First-principles data

- bcc V: PBEsol bulk modulus K 198 GPa [lab value: bulk modulus 162 GPa]
- CaZn2Sb2 (space group P-3m1): LDA density of states within about 0.2 eV of the Fermi energy 0.045 states/eV per atom
- cubic BP, under uniaxial strain of -2% in the [111] direction: PBEsol atomic volume 11 Å3/atom [lab value: unstrained BP (F-43m): volume 11.77 Å³/atom (diffraction)]
- HfZrC₂ (space group R3̄m, no. 166): r2SCAN density of states within about 0.2 eV of the Fermi energy 0.127 states/eV per atom, ħω_p (directional average) 3.448 eV, intraband plasma energy for polarisation parallel to the basal plane 3.427 eV, ħω_p,c 3.489 eV, orientation-averaged ρλ product 29.61 10⁻¹⁶ Ω m², in-plane ρλ product 29.95 10⁻¹⁶ Ω m²